Q: What does r²SCAN give for Co2GeAs5 [C2/m]?
A: The net moment is 0.00 μB per atom.

Q: What does r2SCAN+rVV10 give for boron thiophosphate [I4̄]?
A: The volume is 18.7 Å³ per atom.
Experimentally, BPS4 (I222) has a volume of 22.15 Å³/atom (diffraction).

Task: estimate the GGA-PBEsol result for B20 cobalt monogermanide.
Answer: bulk modulus 185 GPa

Q: What does HSE give for Mg2SnGeP4 [I-4]?
A: The volume is 23.5 Å³ per atom.

Task: estimate the derived from HSE06, and from the study of doping limits (r2SCAN+rVV10, against HSE06's band edges) result for Cu₂Al₂Si₅Se₁₀ [C2].
Answer: span between the two doping limits 0.89 eV

Task: estimate the HSE result for beryllium telluride [P6₃mc].
Answer: volume 22.3 Å³ per atom

Task: estimate the r²SCAN result for NaScSn [P4/nmm].
Answer: bulk modulus 27 GPa

Task: estimate the r²SCAN result for SrHfN₂ [Pna2₁].
Answer: energy of formation -1.59 eV per atom